Calculated properties

| crystal | symmetry | system | functional | remark | result | lab value |
|---|---|---|---|---|---|---|
| L12 CoNi3 | Pm-3m | - | r2SCAN meta-GGA | doubtful: the run may have ended in a false, metastable or unconverged electronic or spin state | DOS near EF (about ±0.2 eV) 1.240 states/eV per atom; avg. Fermi velocity vF 2.690 10⁵ m/s; highest spin moment of any atom 2.085 Bohr magnetons | CoNi3 (alloy, Fm-3m): ordered moment = 1.9 μB (for Co, neutron diffuse scattering) |
| tetragonal Sn4Pt3RhLa2 | P-4m2 | pressure: 6 GPa | v2-sregTM | - | DOS near EF (about ±0.2 eV) 0.625 states/eV per atom | - |